Calculated properties

Calculations on the lithium iron fluoride LiFeF$_{3}$ (#36) with AM05 yield a net spin moment of 0.00 Bohr magnetons per atom.

Experimentally, unstrained MgZn3Te4 (alloy, F-43m) has a band gap of 2.4 eV (UV-vis-NIR transmittance). With HSE06@PBE, we obtain for the magnesium zinc telluride MgZn$_{3}$Te$_{4}$ (#121) (+0.8% uniaxial strain along [110]) a calculated lowest direct bandgap of 2.288 eV.

Calculations on W$_{2}$SSe$_{2}$Te (#156) (P3m1 order with 13% unlike pairs) with rev-vdW-DF2 (remark: doubtful: a label or description may not fit the structure that was computed) yield a calculated bandgap of 0.62 eV.

Calculations on nevskite (BiSe) (P-3m1) (+1% biaxial strain in the (0001) plane) with PBE0 yield a calculated bandgap of 0.76 eV.

With PBE, we obtain for the tantalum rhenium sulfide TaReS$_{4}$ (#187) an average DOS within approximately ±0.2 eV of the Fermi level of 0.679 states/eV per atom, a spin polarization near E$_{F}$ of 11.93 % and a highest spin moment of any atom of 0.290 μB.

With HSE06@PBE, we obtain for CSiO$_{4}$ (#187) a calculated lowest direct bandgap of 7.437 eV.

Calculations on intermetallic CoNiAl$_{2}$ (#4) (at 9 GPa) with optB88-vdW yield an average DOS within approximately ±0.2 eV of the Fermi level of 0.716 states/eV per atom.

Calculations on the ytterbium zirconium tungsten oxide YbZrWO$_{6}$ (#99) (on the lattice of YbTiWO6) with PBEsol (remark: doubtful) yield an average DOS within approximately ±0.2 eV of the Fermi level of 0.671 states/eV per atom.

With PBEsol, we obtain for MgMnTe4 (P21/c) a crystal density of 6.722 g cm⁻³, a mean nearest-neighbor separation of 2.622 angstrom, a length of lattice vector a of 6.702 angstrom, a unit cell dimension b of 6.601 angstrom, a unit-cell parameter c of 6.587 angstrom and a conventional unit-cell parameter β of 91.53 °.

Calculations on CaLa2ZrO6 (P21/c) with SevenNet-0+D3(BJ) (machine-learned potential) yield an average volume per atom of 14.5 A^3/atom.

Calculations on Sn2AsI (R-3m) (at 3 GPa) with LDA yield an average DOS within approximately ±0.2 eV of the Fermi level of 0.144 states/eV per atom.

Calculations on Ta3NbAs3P (C2) (+2.4% biaxial strain in the (001) plane) with PBE yield a calculated bandgap of 0.00 eV.

Calculations on Zn$_{3}$As$_{2}$O$_{8}$ (#15) with MACE-MPA-0 (machine-learned potential) yield a B$_{0}$ of 35 GPa.

With PBEsol, we obtain for CrHfCN (#8) a crystal density of 10.47 g cm⁻³, a mean nearest-neighbor separation of 2.127 angstrom, a length of lattice vector a of 5.333 angstrom, a unit cell dimension b of 3.131 angstrom, a unit-cell parameter c of 5.197 angstrom and a conventional unit-cell parameter β of 110.4 °.

Measurements on unstrained CsAu (Pm-3m) find an optical gap of 2.6 eV (optical absorption). With PBE+SOC, we obtain for CsCl-type cesium auride (+2% uniaxial strain along [110]) a calculated bandgap of 1.13 eV.

Calculations on inverse perovskite strontium lithium hydride (#221) with PBEsol yield an average volume per atom of 10.7 A^3/atom.